DFT results

| Formula | Space group | Case | Theory | Remark | Result | observed |
|---|---|---|---|---|---|---|
| Sc₅Co₄Pd | P4/mmm, no. 123 | biaxially strained by -2% in the (001) plane | r²SCAN | - | a 3.031 Å; c 16.50 Å; density ρ 6.213 g/cm^3; mean distance to the closest neighbouring atom 2.681 Å; shortest Pd–neighbor distance in the first coordination shell 2.857 Å; longest Pd bond length in the first coordination shell 3.459 Å | - |
| Cr3Ir | Pm-3n | at 5 GPa | LDA | - | mean atomic volume 11.6 Å³ per atom | Cr3Ir (Pm-3n) at ambient pressure: volume = 12.85 Å³/atom (diffraction) |
| CoZr₄N₅ | I4/m, no. 87 | spins antiparallel between neighbouring (101) planes | r2SCAN+rVV10 | - | mean density of states in a window of roughly ±0.4 eV centred on EF 0.273 states/eV per atom; highest spin magnetic moment among all atomic sites 2.081 Bohr magnetons | - |
| In₂Al₂N₃Sb | R3m, no. 160 | - | r²SCAN | - | mean atomic volume 16.6 Å³ per atom | - |
| Cu2HgSnTe4 | Aem2 | - | HSE06 | - | calculated Eg 0.47 eV | - |
| Pt5Co2Sn | I4/mmm | - | MS-B86bl | - | mean density of states in a window of roughly ±0.2 eV centred on EF 0.596 states/eV per atom; spin polarisation of the electronic states near the Fermi level -17.54 %; highest spin magnetic moment among all atomic sites 2.062 Bohr magnetons | - |
| CsRbSnI6 | P42/mmc | - | vdW-DF2 | - | mean atomic volume 48.0 Å³ per atom | - |
| MnCoAl | I4mm, no. 107 | - | GGA-PBEsol | - | bulk modulus B0 157 GPa | - |
| C₄H₁₂Br₆O₄Ta₂ | P1̄, no. 2 | biaxially strained by -3% in the (001) plane | rVV10 | - | hole effective mass (harmonic mean over directions) 2.714 m0; E_strained − E_unstrained 3.011 meV per atom; direction-averaged in-plane stress σip (positive for tension) -1.218 GPa | - |
| NbMoS₄ | P2/m, no. 10 | - | LDA | - | mean density of states in a window of roughly ±0.2 eV centred on EF 0.502 states/eV per atom | - |
| IrMn₃Ag₂ | Pm, no. 6 | - | PBEsol+DMFT | - | long-time d-shell moment in the paramagnet (maximum over sites) 3.700 Bohr magnetons; maximum instantaneous local moment of a d shell 3.827 Bohr magnetons | - |
| Sr₂Co₃O₅ | Immm, no. 71 | - | GGA-PBEsol | - | density ρ 6.013 g/cm^3; mean distance to the closest neighbouring atom 2.039 Å; a 3.388 Å; lattice parameter b 3.948 Å; c 17.84 Å; first-shell ⟨d⟩ at the Co site 1.975 Å | - |
| NbRuIr₂ | P4/mmm, no. 123 | - | PBEsol+DMFT | - | long-time d-shell moment in the paramagnet (maximum over sites) 0.130 Bohr magnetons; maximum instantaneous local moment of a d shell 1.695 Bohr magnetons; mass enhancement factor 1.091 | - |
| VW₂Si₆ | Immm, no. 71 | uniaxial strain ∥ [100]: +1.6%, transverse dimensions constant | MACE-MPA-0 (machine-learned potential) | - | E_strained − E_unstrained 4.901 meV per atom; uniaxial stress σ (positive in tension) 7.255 GPa | - |
| CoNiAgCu | Pmm2, no. 25 | [001] axis strained uniaxially by -0.5% | r²SCAN | - | mean density of states in a window of roughly ±0.2 eV centred on EF 0.660 states/eV per atom; average Fermi velocity 3.893 10⁵ m/s; spin polarisation of the electronic states near the Fermi level -58.42 %; highest spin magnetic moment among all atomic sites 2.089 Bohr magnetons; local orbital moment on the most magnetic species 0.095 Bohr magnetons; E_strained − E_unstrained 0.133 meV per atom | - |
| InGa3As2Bi2 | Pmm2 | - | GGA-PBEsol | - | mean density of states in a window of roughly ±0.2 eV centred on EF 0.066 states/eV per atom | - |
| NbGa₂O₄ | Imma, no. 74 | - | GGA-PBEsol | - | enthalpy of formation -1.75 eV/atom | - |
| Ag₃BiSe₄ | Pmm2, no. 25 | - | SevenNet-0 (machine-learned potential) | - | energy relative to the I4̄2m ordering 16.42 meV per atom | - |
| Pb2Ge5SeTe6 | R3m | - | MACE-MPA-0 (machine-learned potential) | - | mean atomic volume 29.8 Å³ per atom | - |
| NbB₄ | Immm, no. 71 | - | optB88-vdW | - | mean density of states in a window of roughly ±0.2 eV centred on EF 0.309 states/eV per atom | - |
| Na₃RuF₇ | Cm, no. 8 | - | HSE06 | doubtful | conduction-band effective mass 8.41 m0 | - |
| NiAgGe₂ | P2₁/m, no. 11 | - | HSE06 | - | mean atomic volume 15.9 Å³ per atom | - |
| W₃Pd₂ | I4/mmm, no. 139 | biaxially strained by +1% in the (110) plane | r²SCAN | - | strain perpendicular to the (110) plane -1.609 % | - |
| 3R-TaS2 | R3m | - | r2SCAN+D3(BJ) | - | a 3.321 Å; c 18.31 Å; density ρ 6.982 g/cm^3; mean distance to the closest neighbouring atom 2.466 Å; shortest S–neighbor distance in the first coordination shell 2.466 Å; longest S bond length in the first coordination shell 2.468 Å | a = 3.32, c = 17.9 Å (3R); TaS2 (hexagonal, P63/mmc): density = 6.86 g/cm³ |
| TiMnTe₄ | C2/m, no. 12 | pressure: 8 GPa | MS1 | - | net magnetization 0.54 μB per atom | - |
| NaAuTe | P6₃/mmc, no. 194 | - | GGA-PBEsol | - | bulk modulus B0 36 GPa | - |
| CrGeO₃ | Pmma, no. 51 | FM state | rVV10 | doubtful | spin polarisation of the electronic states near the Fermi level 60.59 % | - |
| neptunium phosphide | P6₃/mmc, no. 194 | - | PET-OMat-S (machine-learned potential) | doubtful: it relaxed to a cell whose proportions differ from the given one's by over 8% | softest optical mode frequency at q = 0 (negative if unstable) 71.34 cm⁻¹ | - |
| Mg₂AlSi₂ | Immm, no. 71 | uniaxial strain ∥ [010]: +1.6%, transverse dimensions constant | HSE06 | - | calculated Eg 0.00 eV | - |
| C7H6ClN3O4S2 | P1 | - | rVV10 | doubtful: the cell isn't fully relaxed | hole effective mass (harmonic mean over directions) 5.509 m0 | - |
| Pd | Fm-3m | - | GFN1-xTB (tight binding) | - | bulk modulus B0 149 GPa | bulk modulus = 189 GPa (fcc) |
| AsS₂ | R3̄m, no. 166 | - | r2SCAN+D4 | - | mean density of states in a window of roughly ±0.2 eV centred on EF 0.527 states/eV per atom | - |